| formula | space group | functional | remark | volume per atom [Å³ per atom] | observed |
|---|---|---|---|---|---|
| PuNi₅ | P6/mmm | r2SCAN | doubtful | 13.3 | volume = 13.62 Å³/atom (diffraction) |